{"formula": "Cu2InGaTe4", "sg": "I-4", "lab value": "Cu2InGaTe4 (alloy, I-42d): band gap = 1.27 eV (film, optical absorption)", "xc": "HSE06", "calculated band gap [eV]": 1.2}
{"formula": "VCo₃Ga₂", "sg": "P4/mmm", "xc": "PBEsol", "cell volume per atom [Å3/atom]": 11}
{"formula": "SrRh2SiAs", "sg": "I4mm", "xc": "PET-OMAD-S (machine-learned potential)", "formation energy from the elements [eV atom⁻¹]": -0.9}
{"formula": "WMoIrPt", "sg": "Pmmm", "xc": "HSE06", "N(E) within ~0.2 eV of EF [states/eV per atom]": 0.409, "average band velocity magnitude at EF [10⁵ m/s]": 6.288}
{"formula": "Mg2Cd2ZnTe5", "sg": "R3m", "case": "+3.38% shear strain between [0001] and [1-100]", "xc": "PBEsol", "remark": "doubtful", "ε∞ (isotropic average)": 7.507, "long-wavelength refractive index n∞ averaged over polarisation directions": 2.740}
{"formula": "MoAs2", "sg": "C2/m", "lab value": "MoAs2 (C2): volume = 16.77 Å³/atom (diffraction)", "xc": "r2SCAN", "cell volume per atom [Å3/atom]": 17}
{"formula": "Hf₆NiGa₂", "sg": "P-62m", "xc": "PBEsol", "cell volume per atom [Å3/atom]": 19}
{"formula": "GaAl₂As₃", "sg": "Cmc2₁", "xc": "LDA", "cell volume per atom [Å3/atom]": 22}
{"formula": "Os₆AlSi", "sg": "P4/mmm", "case": "lattice fixed to that of Ni₆AlSi", "xc": "r2SCAN", "lowest optical phonon frequency at Γ (imaginary shown as negative) [cm⁻¹]": 41.77}
{"formula": "VCu₂", "sg": "Immm", "case": "lattice fixed to that of VNi₂", "xc": "LDA", "N(E) within ~0.2 eV of EF [states/eV per atom]": 0.819, "average band velocity magnitude at EF [10⁵ m/s]": 2.614}
{"formula": "Ag3Bi", "sg": "Pmmn", "xc": "PBEsol", "shear sound speed (polycrystalline) [km/s]": 1.273, "elastic Debye temperature θD [K]": 158.6}
{"formula": "InGaS₂", "sg": "Pmn2₁", "xc": "PET-OMat-S (machine-learned potential)", "remark": "doubtful: it relaxed to a cell whose proportions differ from the given one's by over 8%", "lowest optical phonon frequency at Γ (imaginary shown as negative) [cm⁻¹]": 50.61, "average lattice thermal conductivity at room temperature [W/m·K]": 6.663, "mean κ_lat of the monoisotopic crystal at room temperature [W/m·K]": 6.693}